At the r2SCAN meta-GGA level, a neutral Zn vacancy in Mg4ZnSe5 [Cmc21] shows a M_tot(with vacancy) − M_tot(pristine) of 0.00 μB.
According to r2SCAN+rVV10, monoclinic CsSbSe₂ [P2₁/c, #14] has a net magnetization of 0.00 Bohr magnetons per atom.
At the r2SCAN meta-GGA level, In2Ti2O7 [Pnma] (no spin) shows an atomic volume of 11.2 A^3/atom.
According to r2SCAN meta-GGA, rhombohedral zirconium niobium carbide (ZrNbC₂) [R-3m, #166] has a formation enthalpy of -0.84 eV per atom.
At the r2SCAN+rVV10 level, GeSiTe3 [P-1] shows a bulk modulus B0 of 12 GPa.
At the r2SCAN+rVV10 level, hexagonal rhodium tantalum sulfide (RhTa₃S₆) [P6₃22, #182] shows an E_surf for the lowest-energy termination of the most easily formed face of 0.17 J/m^2 and a WF of the most easily formed facet in its most stable termination of 5.99 eV.
At the r2SCAN, against HSE06's band edges level, a sodium substitutional on calcium in trigonal calcium magnesium oxide (Ca₂MgO₃) [P-3m1, #164] shows an acceptor level position above Ev of 0.96 eV and an ionization energy of the deepest defect level, measured from the nearer band edge of 0.96 eV.
According to r2SCAN meta-GGA, GaAl2N3 [Cm] has a density ρ of 4.27 g/cc, an energy relative to the most stable decomposition products of 6 meV/atom and a cohesive energy per atom of 5.36 eV per atom.
At the r2SCAN+rVV10 level, monoclinic Y₅SiTe₄ [C2/m, #12] shows an atomic volume of 28.3 A^3/atom.
According to HSE06 hybrid DFT, orthorhombic magnesium zirconium oxide (MgZr₂O₅) [Cmcm, #63] has a computed Eg^dir of 6.16 eV.
At the r2SCAN meta-GGA level, tetragonal cesium calcium chloride (Cs₂CaCl₄) [I4/mmm, #139] shows an elastic shear modulus of 9 GPa and an elastic modulus (E) of 23 GPa.
According to r2SCAN meta-GGA, orthorhombic intermetallic Fe₃Ir₅ [Cmmm, #65] has an elongation of the Wulff polyhedron of 1, an equilibrium morphology flatness of 1.02, a weighted surface energy of the Wulff shape of 2.47 J/m^2, an energy of formation for a particle 5 nanometres in size of 0.154 eV per atom and a sphericity Ψ of the equilibrium particle shape of 0.93.
According to the study of a defect (r2SCAN, against HSE06's band edges), hydrogen at an interstitial site in pyrochlore Sc₂Si₂O₇ has a defect formation energy (DFE) with EF at the center of the band gap, under defect-favoring growth conditions of 1.78 eV.
According to r2SCAN+U, a neutral vacancy on the manganese sublattice in normal spinel Ga₂MnO₄ has a M_tot(with vacancy) − M_tot(pristine) of 3 μB.
At the r2SCAN meta-GGA level, triclinic K₂GeSe₃ [P-1, #2] shows an atomic volume of 31.9 A^3/atom.
Experimentally, Au (Fm-3m) has a volume of 16.96 Å³/atom (diffraction). At the r2SCAN meta-GGA level, face-centered cubic Au shows an atomic volume of 17.6 A^3/atom.
As measured, NiGe (Pnma) has a volume of 13.40 Å³/atom (diffraction). According to r2SCAN meta-GGA, orthorhombic NiGe [Pnma, #62] has an atomic volume of 13.3 A^3/atom.
At the r2SCAN meta-GGA level, monoclinic calcium tungsten nitride (Ca₂W₂N₅) [C2/m, #12] shows an atomic volume of 14.5 A^3/atom.
At the HSE06 hybrid DFT level, weberite-type NbTb₃O₇ (remark: 4f levels left out) shows a computed Eg^dir of 4.59 eV.
According to r2SCAN+rVV10, tetragonal Y₅GeS₄ [I4/m, #87] has an atomic volume of 21.9 A^3/atom.
According to r2SCAN meta-GGA, the (001) facet of tetragonal lanthanum bismuth oxide (La₉Bi₅O₅) [P4/n, #85] has a r2SCAN molecular adsorption energy of NH₃ of -0.73 eV.
According to r2SCAN meta-GGA, tetragonal niobium nickel boride (NbNi₂B₂) [I4/mmm, #139] (remark: the magnetic order is undecided) has a max. atomic moment of 0.16 μB, a magnetization of 0.00 T, an absolute value of the spin polarization at EF of 0.00 % and an energy change from FM to the most stable non-FM ordering of -3 meV per magnetic atom.
At the r2SCAN meta-GGA level, the (105) surface of YAl2 [I41/amd] shows a surface energy of 1.26 J/m^2.
At the r2SCAN+rVV10 level, the (110) facet of tetragonal magnesium cadmium zinc selenide (MgCdZn₂Se₄) [I-42m, #121] shows a surface energy of 0.54 J/m^2.
According to r2SCAN meta-GGA, hexagonal intermetallic BaAu₃Bi₃ [P6₃/m, #176] has a bulk modulus B0 of 48 GPa.
According to r2SCAN meta-GGA, trigonal Sn₂Hf₄CN [P-3m1, #164] has an elastic shear modulus of 93 GPa and an elastic modulus (E) of 232 GPa.
As measured, CsCl (CsCl type, Pm-3m) has a band gap of 8.3 eV (mostly low-temperature values). According to r2SCAN meta-GGA, alpha-CsCl [Pm-3m, #221] (treated as non-magnetic) has a computed band gap of 5.92 eV.
At the r2SCAN+rVV10 level, carbon at an interstitial site in cubic Cd₄TeSe₃ [P-43m, #215] shows an interstitial carbon binding energy of -4.98 eV, a ΔV on adding one C atom of 15.5 Å3 and a change in total magnetic moment of the cell on adding one C atom of 2 μB.
At the r2SCAN meta-GGA level, PbZrO3 [Amm2] shows a net magnetization of 0.00 Bohr magnetons per atom.
According to r2SCAN meta-GGA, Fe13Ge2 [P-1] has a density ρ of 8.07 g/cc, an energy relative to the most stable decomposition products of 11 meV/atom, a cohesive energy per atom of 4.61 eV per atom and a DOS at the Fermi level of 0.51 per eV per atom.
According to DD-RSH-CAM with spin-orbit coupling, tetragonal lanthanum silver fluoride (LaAg₅F₈) [I-4m2, #119] has a computed band gap of 5.01 eV.
At the DFT (PBEsol) level, Sc2RuAl3 [P63/mmc] shows a formation enthalpy of -0.63 eV per atom.